Calculated properties

r2SCAN meta-GGA gives Ag2BaSiSe2Te2 (space group Fmm2) (+1% uniaxial deformation along [001]) a calculated E_g of 0.83 eV.
r2SCAN+SOC gives Mn3ReHf2 (space group R-3m) (remark: doubtful) a calculated E_g of 0.00 eV.
HSE06 hybrid DFT predicts that Sn3Ge2 (space group Cm) (shear strain of +1.2% between the [100] and [010] directions) has a calculated E_g of 0.00 eV.
DFT (PBEsol) gives Ba3GeO4 (space group P4/mmm) a calculated E_g of 0.91 eV.
HSE06 hybrid DFT predicts that In2ZnLi (space group R-3m) has a calculated E_g of 0.00 eV.
HSE06 hybrid DFT predicts that ZrW3O8 (space group Cm) (on the lattice of ZrTi3O8) has a calculated E_g of 0.00 eV.
vdW-DF-cx gives Zr8Mo (space group I4/mmm) a calculated E_g of 0.00 eV.
DD-PBE0 predicts that SrCaMgPAs (space group Cmc21) (+1.2% biaxial strain in the (100) plane) has a calculated E_g of 1.86 eV.
HSE06 hybrid DFT predicts that PtTiSc (space group P-62m) has a calculated E_g of 0.00 eV.
PBEsol+DMFT gives Al3Ga2NiLu3 (space group P-62m) a calculated E_g of 0.00 eV.
TPSS gives RuCsRb2F6 (space group Fm-3m) a calculated E_g of 0.00 eV.
HSE06 hybrid DFT gives AlGa4In3N8 (space group Pm) a calculated E_g of 1.93 eV.
r2SCAN meta-GGA gives K3TaSeTe3 (space group R3m) a calculated E_g of 1.61 eV.
r2SCAN+D3(BJ) predicts that C26H10F4S4 (space group P2_1/c) has a calculated E_g of 2.09 eV.
PBEsol+SOC predicts that SnV7 (space group I4/mmm) has a calculated E_g of 0.00 eV.
HSE06 hybrid DFT predicts that wurtzite-stannite ZnCu2SiS4 (+1.5% uniaxial deformation along [001]) has a calculated E_g of 2.67 eV. Experiment gives unstrained ZnCu2SiS4 (wurtz-stannite, Pmn21) a band gap of 3.1 eV (indirect, E parallel to c, extrapolated to 0 K).
DFT (PBEsol) gives Lu3O8 (space group P-62m) (same cell size and shape as U3O8) a calculated E_g of 0.00 eV.
HSE06+D3 predicts that C6F4I2 (space group P2_1/c) (+2% isotropic strain within the (001) plane) has a calculated E_g of 3.98 eV.
DFT-LDA predicts that Zn2Ni2NbTi (space group P-3m1) has a calculated E_g of 0.00 eV.
HSE06 hybrid DFT predicts that Cu3BiSe4 (space group P-43m) (on the lattice of Cu3BiS4) has a calculated E_g of 0.00 eV.
HSE12 gives Ni4PtRh5 (space group P3m1) (-1.2% uniaxial deformation along [0001]) a calculated E_g of 0.00 eV.
DFT (PBEsol) predicts that ScGe2 (space group Cmcm) (shear strain of +3.38% between the [100] and [001] directions) has a calculated E_g of 0.00 eV. As measured, unstrained ScGe2 (Cmcm) has a band gap of 0 eV (a metal, no gap).
DFT (PBEsol) predicts that SnCu4Sb (space group P4mm) has a calculated E_g of 0.00 eV.
MVS gives Sn2PdNi2 (space group P3m1) a calculated E_g of 0.00 eV.